Computed values

When trigonal WSiC2 (space group P3m1) (on the lattice of WAlC2) is calculated with optB88-vdW, the DOS within ~0.2 eV of EF is 0.322 states/eV per atom and the average electron speed at the Fermi level is 3.762 10⁵ m/s.
We ran r2SCAN on fluorite-type cobalt disilicide (space group Fm-3m) and found that its DOS within ~0.2 eV of EF is 0.322 states/eV per atom, its average electron speed at the Fermi level is 7.851 10⁵ m/s, its orientationally averaged unscreened plasma frequency is 6.546 eV and its direction-averaged resistivity scaling figure of merit (ρ0λ) is 9.335 10⁻¹⁶ Ω m². Experimentally, it has a plasma energy of 5.8 eV (optical).
When cubic TaWNb2 intermetallic (space group Fm-3m) is calculated with PBEsol, the DOS within ~0.2 eV of EF is 1.017 states/eV per atom, the average electron speed at the Fermi level is 6.320 10⁵ m/s, the Voigt–Reuss–Hill shear modulus is 59.15 GPa, the polycrystalline Young's modulus (Hill) is 162.9 GPa, the elastic stiffness coefficient c11 is 322.3 GPa and the elastic stiffness coefficient c12 is 170.8 GPa.
We ran PBE+D3(BJ) on A7 elemental antimony (at 2 GPa) (remark: doubtful) and found that its DOS within ~0.2 eV of EF is 0.109 states/eV per atom.
When cubic LiPd2Sn intermetallic (space group Fm-3m) is calculated with PBEsol, the DOS within ~0.2 eV of EF is 0.398 states/eV per atom, the average electron speed at the Fermi level is 8.648 10⁵ m/s, the Voigt–Reuss–Hill shear modulus is 24.77 GPa, the polycrystalline Young's modulus (Hill) is 69.77 GPa, the elastic stiffness coefficient c11 is 132.5 GPa and the elastic stiffness coefficient c12 is 123.8 GPa.
We ran PBE+SOC on cubic WRu2Al intermetallic (space group Fm-3m) and found that its DOS within ~0.2 eV of EF is 0.956 states/eV per atom and its average electron speed at the Fermi level is 2.333 10⁵ m/s.
When tetragonal calcium nickel phosphide (CaNi2P2) (space group I4/mmm) (on the lattice of YNi2P2) is calculated with PBEsol, the DOS within ~0.2 eV of EF is 0.431 states/eV per atom, the orientationally averaged unscreened plasma frequency is 4.696 eV, the ħω_p,ab is 4.267 eV, the intraband plasma frequency ωp (E ∥ c) is 5.453 eV, the direction-averaged resistivity scaling figure of merit (ρ0λ) is 11.98 10⁻¹⁶ Ω m² and the resistivity–mean free path product in the basal plane is 13.79 10⁻¹⁶ Ω m².
When B2 ruthenium monoaluminide is calculated with PBE, the DOS within ~0.2 eV of EF is 0.807 states/eV per atom, the orientationally averaged unscreened plasma frequency is 7.696 eV and the direction-averaged resistivity scaling figure of merit (ρ0λ) is 5.607 10⁻¹⁶ Ω m².
We ran LDA on B2 RhGa (space group Pm-3m) and found that its DOS within ~0.2 eV of EF is 0.408 states/eV per atom and its average electron speed at the Fermi level is 4.839 10⁵ m/s.
When fluorite-type PtGa2 (on the lattice of AuGa2) is calculated with PBE, the DOS within ~0.2 eV of EF is 0.469 states/eV per atom, the average electron speed at the Fermi level is 8.510 10⁵ m/s, the Voigt–Reuss–Hill shear modulus is 21.37 GPa, the polycrystalline Young's modulus (Hill) is 57.40 GPa, the elastic stiffness coefficient c11 is 83.79 GPa and the elastic stiffness coefficient c12 is 49.47 GPa.
We ran PBEsol on α-Ti (space group P63/mmc) (-1.2% biaxial strain in the (0001) plane) and found that its DOS within ~0.2 eV of EF is 1.059 states/eV per atom, its average electron speed at the Fermi level is 2.586 10⁵ m/s, its orientationally averaged unscreened plasma frequency is 3.892 eV, its ħω_p,ab is 3.802 eV, its intraband plasma frequency ωp (E ∥ c) is 4.064 eV and its direction-averaged resistivity scaling figure of merit (ρ0λ) is 11.50 10⁻¹⁶ Ω m². Experiment gives unstrained Ti (P63/mmc) a plasma energy of 2.52 eV (Drude fit by eye to infrared optical constants).
When antifluorite dimagnesium plumbide is calculated with LDA, the DOS within ~0.2 eV of EF is 0.076 states/eV per atom.
We ran PBE+rVV10L on B2 TiRu (space group Pm-3m) (+1% biaxial strain in the (001) plane) and found that its DOS within ~0.2 eV of EF is 0.272 states/eV per atom, its average electron speed at the Fermi level is 6.283 10⁵ m/s, its orientationally averaged unscreened plasma frequency is 4.711 eV, its ħω_p,ab is 4.697 eV, its intraband plasma frequency ωp (E ∥ c) is 4.740 eV and its direction-averaged resistivity scaling figure of merit (ρ0λ) is 15.46 10⁻¹⁶ Ω m².
When tetragonal TiCoIr2 intermetallic (space group P4mm) is calculated with PBEsol, the DOS within ~0.2 eV of EF is 1.070 states/eV per atom, the average electron speed at the Fermi level is 2.351 10⁵ m/s, the orientationally averaged unscreened plasma frequency is 4.168 eV, the ħω_p,ab is 4.594 eV, the intraband plasma frequency ωp (E ∥ c) is 3.149 eV and the direction-averaged resistivity scaling figure of merit (ρ0λ) is 9.617 10⁻¹⁶ Ω m².
We ran r2SCAN on D022 TaAl3 (space group I4/mmm) and found that its DOS within ~0.2 eV of EF is 0.134 states/eV per atom.
We ran PBE on Ru3Pt (space group P-6m2) and found that its DOS within ~0.2 eV of EF is 0.805 states/eV per atom and its average electron speed at the Fermi level is 5.051 10⁵ m/s.
When hexagonal NbP (niobium monophosphide) (space group P-6m2) is calculated with LDA, the DOS within ~0.2 eV of EF is 0.265 states/eV per atom and the average electron speed at the Fermi level is 3.217 10⁵ m/s.
We ran r2SCAN on rock-salt scandium monoarsenide (space group Fm-3m) (+1.2% biaxial strain in the (001) plane) and found that its DOS within ~0.2 eV of EF is 0.107 states/eV per atom, its orientationally averaged unscreened plasma frequency is 2.466 eV, its ħω_p,ab is 2.434 eV, its intraband plasma frequency ωp (E ∥ c) is 2.530 eV, its direction-averaged resistivity scaling figure of merit (ρ0λ) is 56.66 10⁻¹⁶ Ω m² and its resistivity–mean free path product in the basal plane is 57.94 10⁻¹⁶ Ω m².
When nickeline (nickel monoarsenide) (space group P6_3/mmc) (at 2 GPa) is calculated with r2SCAN, the DOS within ~0.2 eV of EF is 0.466 states/eV per atom and the average electron speed at the Fermi level is 6.600 10⁵ m/s.
When Al3N2As (space group P3m1) (on the lattice of Al3N2P) is calculated with WC, the DOS within ~0.2 eV of EF is 0.177 states/eV per atom.
When cubic NaAu (sodium auride) (space group Fd-3m) (on the lattice of NaIn) is calculated with r2SCAN, the DOS within ~0.2 eV of EF is 0.341 states/eV per atom, the average electron speed at the Fermi level is 6.262 10⁵ m/s, the orientationally averaged unscreened plasma frequency is 4.257 eV and the direction-averaged resistivity scaling figure of merit (ρ0λ) is 20.24 10⁻¹⁶ Ω m².
When cubic Al (aluminium) (space group Fm-3m) (+1% uniaxial strain along [110]) is calculated with r2SCAN, the DOS within ~0.2 eV of EF is 0.352 states/eV per atom, the average electron speed at the Fermi level is 15.41 10⁵ m/s, the orientationally averaged unscreened plasma frequency is 12.38 eV, the direction-averaged resistivity scaling figure of merit (ρ0λ) is 5.316 10⁻¹⁶ Ω m², the ΔE vs. the undeformed cell is 0.937 meV/atom and the applied uniaxial stress (σ > 0 for tension) is 1.472 GPa. As measured, unstrained Al (Fm-3m) has a plasma energy of 12.3 eV (Drude fit to optical data) and a product of resistivity and mean free path of 7.6 10⁻¹⁶ Ω m² (single crystal, by Fuchs' model, residual resistivity against thickness).
We ran PW91 on rock-salt scandium monophosphide (space group Fm-3m) (at 4 GPa) and found that its DOS within ~0.2 eV of EF is 0.128 states/eV per atom.
When B2 MgPd (+2% biaxial strain in the (001) plane, other dimensions held) is calculated with RPBE, the DOS within ~0.2 eV of EF is 0.426 states/eV per atom, the orientationally averaged unscreened plasma frequency is 7.347 eV, the ħω_p,ab is 7.523 eV, the intraband plasma frequency ωp (E ∥ c) is 6.984 eV, the direction-averaged resistivity scaling figure of merit (ρ0λ) is 8.551 10⁻¹⁶ Ω m² and the resistivity–mean free path product in the basal plane is 8.440 10⁻¹⁶ Ω m².
When trigonal AgSn3 intermetallic (space group P-3m1) is calculated with PBEsol, the DOS within ~0.2 eV of EF is 0.494 states/eV per atom, the average electron speed at the Fermi level is 9.250 10⁵ m/s, the orientationally averaged unscreened plasma frequency is 8.106 eV, the ħω_p,ab is 8.839 eV, the intraband plasma frequency ωp (E ∥ c) is 6.394 eV and the direction-averaged resistivity scaling figure of merit (ρ0λ) is 8.850 10⁻¹⁶ Ω m².
We ran PBEsol on IrSi (space group Pnma) (on the lattice of NiSi) and found that its DOS within ~0.2 eV of EF is 0.490 states/eV per atom.
When blue gold (AuIn2) (+2% uniaxial strain along [110]) is calculated with PBEsol+D3(BJ), the DOS within ~0.2 eV of EF is 0.349 states/eV per atom and the average electron speed at the Fermi level is 11.39 10⁵ m/s.
When B2 RuGa (space group Pm-3m) is calculated with LDA, the DOS within ~0.2 eV of EF is 0.885 states/eV per atom and the average electron speed at the Fermi level is 4.837 10⁵ m/s.
When L11 PtCu (space group R-3m) (at 5 GPa) is calculated with PBE (remark: doubtful), the DOS within ~0.2 eV of EF is 0.404 states/eV per atom and the intraband plasma frequency ωp (E ∥ c) is 5.069 eV.
We ran WC on rock-salt titanium mononitride and found that its DOS within ~0.2 eV of EF is 0.406 states/eV per atom and its average electron speed at the Fermi level is 7.268 10⁵ m/s.
When α-Sn (space group Fd-3m) (at 2 GPa) is calculated with PBE+D3(BJ), the DOS within ~0.2 eV of EF is 0.043 states/eV per atom.
We ran r2SCAN on trigonal NiCuAl3 intermetallic (space group P3m1) and found that its DOS within ~0.2 eV of EF is 0.188 states/eV per atom, its Voigt–Reuss–Hill shear modulus is 93.16 GPa, its polycrystalline Young's modulus (Hill) is 226.4 GPa, its elastic stiffness coefficient c11 is 248.0 GPa, its elastic stiffness coefficient c12 is 79.52 GPa and its elastic stiffness coefficient c13 is 58.75 GPa.